DFT results

We ran LDA on Bi on the S site in Sn2SSe3 in P3m1, trigonal (1 of 4 replaced) and found that its calculated widest gap near the Fermi level is 0.212 eV and its calculated gap between filled and empty levels is 0.000 eV.
We ran PBE0 on neutral Si on the C site (next to 3 Si and 1 Ti) in TiSiC2 in P6_3mc, hexagonal (32 atoms/cell) and found that its calculated widest gap near the Fermi level is 1.699 eV and its calculated gap between filled and empty levels is 1.699 eV.
We ran HSE06 on a neutral Cd vacancy (site 4 of 4) in Cd2ZnSe2Te in Cm (36-atom cell) and found that its calculated widest gap near the Fermi level is 1.294 eV, its calculated gap between filled and empty levels is 0.196 eV and its largest spin moment on one atom is 0.246 μB.
We ran HSEsol on neutral Fe on the Bi site in rhombohedral bismuth ferrite (30 atoms/cell) and found that its calculated widest gap near the Fermi level is 2.495 eV, its calculated gap between filled and empty levels is 2.495 eV, its net spin moment of the cell is 5 μB and its largest spin moment on one atom is 4.193 μB.
When Mg2SSe in P-4m2, tetragonal is calculated with HSE06@PBE, the calculated widest gap near the Fermi level is 3.666 eV and the calculated gap between filled and empty levels is 3.666 eV.
In the lab, WO3 (P21/c) shows a band gap of 2.8 eV (approximate). When tungsten(VI) oxide (WO3) in P4/nmm, tetragonal is calculated with TPSS, the calculated widest gap near the Fermi level is 0.511 eV and the calculated gap between filled and empty levels is 0.511 eV.
When Ga on the Li site in NbLi3S4 in P-43m, cubic (8.33% Ga doping) is calculated with HSE06@PBE, the calculated widest gap near the Fermi level is 2.531 eV and the calculated gap between filled and empty levels is 2.531 eV.
We ran PBE0@PBE on Sn2KRbO3 in R-3m, rhombohedral (+1% biaxial strain in the (0001) plane, indexed on the ordered cell) and found that its calculated widest gap near the Fermi level is 2.608 eV and its calculated gap between filled and empty levels is 2.608 eV.
When Ge5Si in P3m1, trigonal is calculated with LDA, the calculated widest gap near the Fermi level is 0.489 eV and the calculated gap between filled and empty levels is 0.489 eV.
In the lab, Ga2AlN3 (alloy, P63mc) shows a band gap of 4.09 eV (film, photoluminescence peak). We ran RPBE+D3 on Ga2AlN3 in Cm and found that its calculated widest gap near the Fermi level is 2.721 eV and its calculated gap between filled and empty levels is 2.721 eV.
We ran LDA on Ga on the Hg site in Zn3HgS3Se in P3m1, trigonal (1 of 4 replaced) and found that its calculated widest gap near the Fermi level is 0.217 eV and its calculated gap between filled and empty levels is 0.000 eV.
When Br on the S site (site 2 of 2) in α-sodium disulfide (5.56% Br doping) is calculated with revPBE+D3(BJ), the calculated widest gap near the Fermi level is 1.079 eV and the calculated gap between filled and empty levels is 0.000 eV.